First-principles data

TaNbMn2Cr2 (Imm2) / r²SCAN (remark: doubtful) / magnetic moment: 0.51 μB/atom
Ca2IrAlO6 (C2/m, monoclinic) / vdW-DF2 / magnetic moment: 0.09 μB/atom
Cr3NiP4 (Pm, monoclinic) / r²SCAN / magnetic moment: 0.28 μB/atom
Cr7Ir (P4/mmm, tetragonal) / MGGAC (remark: doubtful) / magnetic moment: 0.34 μB/atom
CrCu2 (I4/mmm, tetragonal), using the CrAu2 cell parameters / r²SCAN / magnetic moment: 0.00 μB/atom
Pu3Pb (P4mm, tetragonal) / r²SCAN / magnetic moment: 0.00 μB/atom
Ca2In3MnS8 (R-3m, rhombohedral) / r²SCAN / magnetic moment: 0.29 μB/atom
Rh2CoSn (I4/mmm) / HSE06 / magnetic moment: 0.60 μB/atom [experiment: saturation moment per atom 0.61 μB]
VZrPt2S8 (P3m1, trigonal), at a pressure of 0.5 GPa / r²SCAN+D3(BJ) / magnetic moment: 0.09 μB/atom
FeCo5Zn2 (I4/mmm, tetragonal) / BEEF-vdW / magnetic moment: 1.22 μB/atom
Fe3Ge (Pm-3m, cubic), uud state / r²SCAN / magnetic moment: 0.75 μB/atom [experiment: Fe3Ge (cubic, Pm-3m): saturation moment per atom 1.65 μB]
Co4Pd (I4/mmm, tetragonal), (100) plane strained biaxially by +1.5% / PBEsol / magnetic moment: 1.44 μB/atom
Sc3Ag3VTe8 (R-3m, rhombohedral) / HSE06 / magnetic moment: 0.12 μB/atom
Pd2NiIn (P4/mmm, tetragonal), using the Pd2AuIn cell parameters / r²SCAN+rVV10 / magnetic moment: 0.20 μB/atom
IrCoPb2 (P4/mmm) / rSCAN / magnetic moment: 0.50 μB/atom
MnPdNi (C2/m), at 5 GPa / PBEsol / magnetic moment: 1.46 μB/atom
Co (cobalt) (R-3m, rhombohedral) / WC / magnetic moment: 1.63 μB/atom [experiment: Co (close-packed): saturation moment per atom 1.7 μB]
TiHf2VO8 (C222, orthorhombic) / OFR2 / magnetic moment: 0.08 μB/atom
LiFeC2O6 (R-3) / HSE06 (remark: not the ground state) / magnetic moment: 0.50 μB/atom
LaMn2GeSi (I4mm), spins alternating (110) planes / mBEEF / magnetic moment: 0.00 μB/atom
FeMnPtPd2Ni3 (Pm, monoclinic), at a pressure of 1.5 GPa / r²SCAN / magnetic moment: 1.25 μB/atom
Mn3WO6 (R-3, rhombohedral) / Hartree-Fock (remark: not the ground state) / magnetic moment: 1.50 μB/atom
Mn2Fe2Pd3 (Imm2, orthorhombic), shear strain of +2.25% between the [100] and [010] directions / PBEsol (remark: doubtful) / magnetic moment: 0.13 μB/atom
MnPt5Sb (P4/mmm, tetragonal) / PBEsol / magnetic moment: 0.63 μB/atom